Calculated properties

* orthorhombic copper germanium selenide, (001) biaxial strain, ε = -1%: AM05 density of states within about 0.2 eV of the Fermi energy 0.140 states/eV per atom
* Mg$_2$CaSb$_2$ (space group #164): PET-OMAD-S (machine-learned potential) mean phonon thermal conductivity κ$_{ph}$ at a temperature of 300 K 4.617 W/m-K, κ$_L$ perpendicular to c at 300 K 4.653 W/m-K, c-axis phonon thermal conductivity κ$_{ph}$ at T = 300 K 4.545 W/m-K, mean phonon thermal conductivity κ$_{ph}$ at 300 K, excluding phonon-isotope scattering 4.665 W/m-K [measured: thermal conductivity 4.55 W/(m K) (polycrystal, 295 K, laser flash)]
* AuAgK$_2$Te$_2$ (space group #187): hybrid DFT (HSE06) average volume per atom 32 Å^3/atom
* ZnAu$_2$Pt (space group #119): MACE-MPA-0 (machine-learned potential) E$_{form}$ -0.2 eV atom⁻¹
* Li3AgTe (space group P63/m): SOGGA average volume per atom 21 Å^3/atom
* pyrite-type TiO2 (space group Pa-3): DFT (PBEsol) average volume per atom 9 Å^3/atom [measured: TiO2 (P42/mnm): volume 10.39 Å³/atom (diffraction)]
* In2SnSb (space group R3m): hybrid DFT (HSE06) density of states within about 0.2 eV of the Fermi energy 0.386 states/eV per atom, Fermi-surface average of v$_F$ 8.814 10⁵ m/s
* Ru$_6$WNbSi$_4$ (space group #139), P = 2 GPa: PET-OMat-S (machine-learned potential) average volume per atom 13 Å^3/atom
* V$_6$Pb$_2$BaO$_{18}$ (space group #5): N12 E$_{form}$ -2.2 eV atom⁻¹
* PtZrSe$_2$Te$_2$ (space group #156), +0.75% strain applied along the [11-20] axis: r²SCAN+D3(BJ) lowest optical phonon frequency at Γ (imaginary shown as negative) 27.10 cm^-1
* MoSi (space group #129): DFT (PBEsol) average volume per atom 14 Å^3/atom
* CGe$_2$Si$_2$ (space group #160): HISS average volume per atom 17 Å^3/atom